DFT results

r2SCAN+rVV10 predicts that 193Ir Mössbauer spectroscopy of Sr-Ir-Al compound Sr₂IrAl (R3m, no. 160) has a quadrupole splitting (Ir) of 1.36 mm/s, a field gradient Vzz (Ir) of 8.83 ×10²¹ V/m² and a field gradient's asymmetry (Ir) of 0.00.
r2SCAN + SOC gives Zr3Co8Cu (R3m) a magnetic anisotropy constant of 0.39 MJ/m³, a magnetic anisotropy energy of 0.049 meV per magnetic atom, a magnetic anisotropy field of 1.4 T, a magnetic hardness parameter of 1.01 and a bound on the energy product of 97 kJ/m³.
DFT (r2SCAN) gives 197Au Mössbauer spectroscopy of Sr-Au-In compound SrAu₂In₂ (I4/mmm, no. 139) a quadrupole splitting (Au) of -1.20 mm/s, a field gradient Vzz (Au) of -11.3 ×10²¹ V/m² and a field gradient's asymmetry (Au) of 0.00.
r2SCAN+rVV10 predicts that the barium gold arsenide BaAu₂As₄ (Fddd, no. 70) has a field gradient Vzz (Au) of -63.2 ×10²¹ V/m² and a field gradient's asymmetry (Au) of 0.04.
DFT (r2SCAN) predicts that 193Ir Mössbauer spectroscopy of Ir-Pt-Cu compound IrPt₂Cu (R3̄m, no. 166) has a quadrupole splitting (Ir) of 0.77 mm/s, a field gradient Vzz (Ir) of 4.99 ×10²¹ V/m² and a field gradient's asymmetry (Ir) of 0.00.
DFT (r2SCAN) predicts that a film of Ir₃Hf on a-SiO₂ (remark: a learned potential made the glass) has a unrelaxed work of separation of 1.540 J/m².
DFT (r2SCAN) gives neutral V_Bi in strontium bismuth oxide Sr₂Bi₂O₇ (Imma, no. 74) (4b lattice site, (x, y, z) = (0, 0, 0.5), Bi-rich chemical potential limit) a unrelaxed formation energy of 12.23 eV.
MS2 gives chalcopyrite CdSnP2 (I-42d) a calculated band gap of 0.81 eV. In the lab, it shows a band gap of 1.17 eV.
DFT (r2SCAN) gives nickel manganite (Imma, no. 74) a Curie Weiss temperature of -248 K. In the lab, NiMn2O4 (Fd-3m) shows a Curie-Weiss temperature of -392 K.
r2SCAN+rVV10 with HSE06 band edges predicts that a PbSe(110) [Fm3̄m]/YScO₃(100) [Pnma] heterostructure (remark: this method missed its lab check) has a conduction offset (film less substrate) of -3.44 eV.
DFT (r2SCAN) gives the Nb-Au-Zn compound NbAu₂Zn (P4/mmm, no. 123) a quadrupole coupling size (Au) of 16.9 MHz and a highest NQR line (Au) of 8.47 MHz.
r2SCAN + SOC gives the V-Ni-Pd compound VNi₃Pd₂ (Cmmm, no. 65) an orbital moments (spins along b, V) of -0.002 μB and an orbital moments (spins along c, V) of 0.003 μB.
DFT (r2SCAN) gives TlIrTeO6 (Imma) (remark: With all its spins parallel, the crystal lies 49 meV per spin above this order in r2SCAN, which is far more than in the model. So its spins don't follow the model, and none of these values can be relied on) a mean field temperature of 86 K and a Curie Weiss temperature of -62 K.
DFT (r2SCAN) gives the La-Ru-Pt-Ga compound LaRuPtGa₂ (P4/nmm, no. 129) a field gradient Vzz (Pt) of -2.71 ×10²¹ V/m² and a field gradient's asymmetry (Pt) of 0.00.
r2SCAN + SOC predicts that the Fe-Rh-Al compound Fe₂RhAl₃ (P4/mmm, no. 123) has a magnetic anisotropy constant of 0.22 MJ/m³ and a magnetic anisotropy energy of 0.054 meV per magnetic atom.
r2SCAN+rVV10 gives Sb(0001) on top of fluorite-type CdF₂(110) (remark: this method failed a lab check: a work of adhesion's change between two substrates) a contact angle of 54 degrees.
DFT (r2SCAN) predicts that 193Ir Mössbauer spectroscopy of Y₃Mg₂RhIr₂In (Amm2, no. 38) has a quadrupole splitting (Ir) of 3.11 mm/s, a field gradient Vzz (Ir) of 18.9 ×10²¹ V/m² and a field gradient's asymmetry (Ir) of 0.66.
DFT (r2SCAN) gives Li₂VO₂(PO₄) (Pna2₁, no. 33) a rms displacement at 298 K (Li, a) of 0.131 Å, a rms displacement at 298 K (Li, b) of 0.127 Å, a rms displacement at 298 K (Li, c) of 0.121 Å, a rms displacement at 298 K (V, a) of 0.074 Å, a rms displacement at 298 K (V, b) of 0.079 Å and a rms displacement at 298 K (V, c) of 0.070 Å.
r2SCAN shifted to the HSE06 gap gives the silver rhodium fluoride AgRhF₆ (P2₁/c, no. 14) a direct absorption at 589 nm of 55 per μm.
r2SCAN + SOC predicts that positive charge carriers (holes) in α-strontium metasilicate (remark: The holes are so heavy that they may hop rather than move in bands, which the calculation assumes) has a highest power factor over relaxation time (300 K) of 8.6 ×10¹⁰ W/(m K² s).
r2SCAN + SOC predicts that the lead vanadium chloride PbV₂Cl₆ (P3̄1m, no. 162) has a magnetic anisotropy constant of -0.0044 MJ/m³ and a magnetic anisotropy energy of -0.0030 meV per magnetic atom.
r2SCAN + SOC gives n-type carriers in hafnium dioxide (Pbca, no. 61) a highest power factor over relaxation time (900 K) of 23 ×10¹⁰ W/(m K² s).
hybrid DFT (HSE06) predicts that the (102) surface plane of tetragonal lanthanum iron arsenide oxide (terminated by FeO over As, from the bulk band edges) has a surface electron affinity of 2.94 eV.
DFT (r2SCAN) gives the platinum lead silicide Pt₅PbSi (P4/mmm, no. 123) a field gradient Vzz (Si) of 0.39 ×10²¹ V/m².
r2SCAN + SOC predicts that LiFePtO4 (Imma) has an orbital moments (spins along c, Fe) of 0.025 μB and an orbital moments (spins along a, Fe) of 0.012 μB.
DFT (r2SCAN) gives Ti2Co3Zn (P4/mmm) an energy above hull of 28 meV/atom.
r2SCAN + SOC gives the iron nickel arsenide FeNi₁₄As (P4/mmm, no. 123) an orbital moments (spins along c, Fe) of 0.055 μB and an orbital moments (spins along a, Fe) of 0.054 μB.
r2SCAN + SOC gives Fe14IrGa (Cmmm) an orbital moments (spins along c, Ir) of 0.082 μB, an orbital moments (spins along c, Ga) of -0.002 μB, an orbital moments (spins along b, Ir) of 0.077 μB and an orbital moments (spins along b, Ga) of -0.001 μB.
DFT (r2SCAN) gives Na₃WO₄Cl (P4/nmm, no. 129) (T = 300 K) a four phonon percent of heat carrying phonons scattering of 19 and a tunnelling percent of conductivity of 23.
r2SCAN+rVV10 predicts that Ag2HgSiTe3Se (Cm) has a rms displacement at 298 K (Se, a) of 0.121 Å, a rms displacement at 298 K (Se, b) of 0.154 Å and a rms displacement at 298 K (Se, c) of 0.130 Å.
r2SCAN+rVV10 predicts that a Cu₃TaSe₄(110) [P4̄3m]/SiC₂N₄(110) [Pn3̄m] junction has a shortest distance across of 1.93 Å.
r2SCAN+rVV10 with HSE06 band edges predicts that YSi₂(101̄0) [P6/mmm]/PbCl₂(100) [Pnma] (remark: this method failed a lab check: a barrier's change between two metals on one substrate) has an electron barrier of 0.68 eV.